Simulation summary

Within HSE06, ordered Si0.5Ge0.5O2 [I-4, #82] is found to have a theoretical band gap of 6.80 eV. Within HSE06, NbV3C4 [Pmmm, #47] is found to have a theoretical band gap of 0.00 eV. KLuO2 [P63/mmc, #194] was studied in WC, where its theoretical band gap equals 3.61 eV. β-niobium subcarbide was studied in optB88-vdW, where its theoretical band gap equals 0.00 eV. In experiments on NbC0.5 (alloy, orthorhombic), the band gap is 0 eV (a metal, no gap). Within HSE06, Sc6In4GaSn [I4/mmm] is found to have a theoretical band gap of 0.00 eV. Within r2SCAN, LaZnGe [Imma, #74] is found to have a theoretical band gap of 0.00 eV. Within HSE06, LiCaBN2 [I-4m2] is found to have a theoretical band gap of 3.53 eV. Within PBEsol, Zr3Rh2NiGa3 [P-62m, #189] is found to have a theoretical band gap of 0.00 eV. tin(II) telluride (SnTe) [Cmc21, #36] was studied in SCAN+rVV10, where its theoretical band gap equals 0.29 eV. In the lab, SnTe (Fm-3m) shows a band gap of 0.2 eV. tellurium hexafluoride (TeF6) [Im-3m, #229] (at a pressure of 8 GPa) was studied in LDA, where its theoretical band gap equals 3.17 eV. ordered MgSe0.5Te0.5 [P4/mmm, #123] was studied in r2SCANh, where its theoretical band gap equals 1.74 eV. KScSTe [R3m, #160] was studied in CAM-B3LYP, where its theoretical band gap equals 4.23 eV. SrPbBr2Cl2 [P-4m2, #115] was studied in DD-r2SCANH, where its theoretical band gap equals 4.87 eV. Li3BrICl [Cc] (+1.5% biaxial strain in the (100) plane, other dimensions held) was studied in WC, where its theoretical band gap equals 4.25 eV. Within r2SCAN, silver tetrathiophosphate (Ag3PS4) [Pmn21, #31] ((001) biaxial strain, ε = +1%) is found to have a theoretical band gap of 1.55 eV. In experiments on unstrained Ag3PS4 (Pmn21), the optical gap is 2.43 eV (at room temperature, by diffuse reflectance). Within M11, CsRbLi2BrCl3 [Cm] is found to have a theoretical band gap of 10.24 eV. SrAuP [P-6m2] was studied in optB88-vdW, where its theoretical band gap equals 0.00 eV. Within HSE06, BaSrAuGe [R3m, #160] (in the BaSrCuGe lattice) is found to have a theoretical band gap of 0.00 eV. zirconium diselenide (ZrSe2) [R-3m, #166] (at a pressure of 1 GPa) was studied in HSE06+D3(BJ), where its theoretical band gap equals 0.78 eV. In the lab, ZrSe2 (P-3m1) at ambient pressure shows a band gap of 1.2 eV. SrPbSO6 [P312] (on the lattice of SrGeSO6) was studied in r2SCAN, where its theoretical band gap equals 3.48 eV. Within r2SCAN+SOC, ordered Sn0.125Ge0.25Si0.625 [R3m, #160] is found to have a theoretical band gap of 0.20 eV. wurtzite H4NF (at a pressure of 12 GPa) was studied in PBEsol, where its theoretical band gap equals 6.41 eV. Ba3As2P4N8O6 [P-1, #2] was studied in DD-RSH-CAM+SOC, where its theoretical band gap equals 6.79 eV. Within HISS+SOC, La2SSeH2 [P-3m1] (on the lattice of Y2SSeH2) is found to have a theoretical band gap of 3.33 eV. Zr2CO [P4mm, #99] (in the Zr2CN lattice) was studied in vdW-DF-cx, where its theoretical band gap equals 0.00 eV. Within CAM-B3LYP, AlB3N4 [P-43m] (+1.5% uniaxial strain along [111]) is found to have a theoretical band gap of 8.31 eV. Within HSE06, Ba2ZrPdO6 [Fm-3m, #225] is found to have a theoretical band gap of 2.80 eV. Within DD-RSH-CAM, Ga4Se3S5 [P1] (-1.2% biaxial strain in the (001) plane) is found to have a theoretical band gap of 2.18 eV. CuCd2InS4 [I-42m, #121] was studied in HSE06, where its theoretical band gap equals 1.50 eV. Within evGW0@PBEsol, zinc-blende BP [F-43m] is found to have a theoretical band gap of 2.04 eV. Experimentally, BP (F-43m) has a band gap of 2.1 eV. GeBi4Te7 [P-3m1, #164] (-0.8% uniaxial deformation along [11-20]) was studied in evGW0@PBEsol, where its theoretical band gap equals 0.80 eV. Measurements on unstrained GeBi4Te7 (P-3m1) find a band gap of 0.22 eV (0 K, intrinsic conductivity against temperature). InAlAsSb [Pmm2, #25] (uniaxially strained by +2.4% along [010], zero transverse strain) was studied in MS2, where its theoretical band gap equals 0.31 eV.